Computed values

AuCuSn2 (P-6m2), neutral Cu-on-Sn antisite (next to 3 Au and 3 Cu), 32-atom cell
functional: GGA-PBE
mean outward shift of the defect site's first shell of neighbours: -0.087 Å
largest shift of a host atom: 0.131 Å

ZnIn2 (I4/mcm), Cd substituting for Zn, 12.5% Cd
functional: GGA-PBE
remark: doubtful: the k-mesh, or the interpolation on it, may be too coarse
density of states within about 0.4 eV of the Fermi level: 0.358 states/eV per atom

CdSnBr4 (C2/m, monoclinic)
functional: rev-vdW-DF2
volume: 31.5 Å³ per atom

rock salt MgTe, (001) face, slab thickness = 9.0 Å
functional: PBE+D3
remark: doubtful: it includes the strain energy of another functional's geometry
surface energy: 0.47 J/m²

3R-Ta2CS2, sheet, number of layers: 1
functional: GGA-PBE
theoretical band gap: 0.00 eV

FeNiB2 (Pmn2_1, orthorhombic), (010) face, slab thickness = 10.4 Å
functional: GGA-PBE
remark: doubtful
density of states within about 0.2 eV of the Fermi level: 0.768 states/eV per atom

θ-TaN (P-6m2)
functional: GGA-PBE
volume: 10.9 Å³ per atom
lab value: volume = 10.78 Å³/atom (diffraction)

Si4Ge3C (P-43m)
functional: GFN1-xTB (tight binding)
bulk modulus: 100 GPa

wurtzite ZnO (P63mc), (10-10) surface, 5.7 Å film
functional: PBE+D3
ionization potential: 5.85 eV
lab value: ionisation energy = 7.82 eV ((10-10) face)

rock salt BaO, (001) face, slab thickness = 5.5 Å
functional: SCAN
theoretical smallest direct gap: 2.450 eV
lab value: bulk BaO (NaCl type, Fm-3m): smallest direct gap = 3.98 eV (single crystal, 2 K, direct gap at X point)

LaPd2Ge2 (I4/mmm), Sr substituting for La, 1 in 5
functional: rVV10
remark: doubtful: it includes the strain energy of another functional's geometry
substitution energy: 0.66 eV

Pb4CdS4Se (Cm, monoclinic)
functional: PET-MAD-S 1.6 (machine-learned potential)
bulk modulus: 52 GPa

Mg3ZnO4 (R-3m), neutral Mg vacancy (site 1 of 2), 32-atom cell, from the pure elements
functional: GGA-PBEsol
defect formation energy: 7.85 eV

ordered In0.5Ga0.5Se (R3m, rhombohedral), sheet, 2L
functional: PBEsol+D3(BJ)
remark: doubtful
electron affinity: 4.13 eV

PtBi2 (P31m, trigonal)
functional: GGA-PBE
density of states within about 0.4 eV of the Fermi level: 0.432 states/eV per atom

ordered Hf0.5Ti0.5O2 (P2_1/m, monoclinic), (010) face, slab thickness = 5.5 Å
functional: HSEsol
theoretical smallest direct gap: 5.300 eV

LaGaAl, (100) film, with a thickness of about 13 Å, orientation given in the ordered crystal's own axes
functional: vdW-DF-C09
work function: 3.02 eV

ThGe2 (Cmmm), (100) surface, 8.0 Å film
functional: GGA-PBEsol
density of states within about 0.2 eV of the Fermi level: 0.819 states/eV per atom

BiSbSe2Te (R3m, rhombohedral), sheet, 2L
functional: r2SCAN+rVV10
cleavage energy: 0.31 J/m²

TiNbAl6 (C2/m, monoclinic)
functional: r²SCAN
density of states within about 0.4 eV of the Fermi level: 0.303 states/eV per atom

NbO2 (I4_1/a, tetragonal), neutral oxygen vacancy (VO) (site 1 of 2), supercell of 24 atoms, under niobium-rich conditions
functional: LAK
remark: doubtful: it includes the strain energy of another functional's geometry
defect formation energy: 1.69 eV

CaMgF4 (P4/mmm, tetragonal), bismuth at the calcium position (BiCa), 1 in every 4 substituted
functional: GGA-PBE
substitution energy: 7.77 eV

HfSnS4 (Imma, orthorhombic)
functional: GGA-PBE
volume: 24.1 Å³ per atom

TiSiN2O (Cc, monoclinic), (010) face, slab thickness = 11.6 Å
functional: HSEsol
theoretical smallest direct gap: 3.125 eV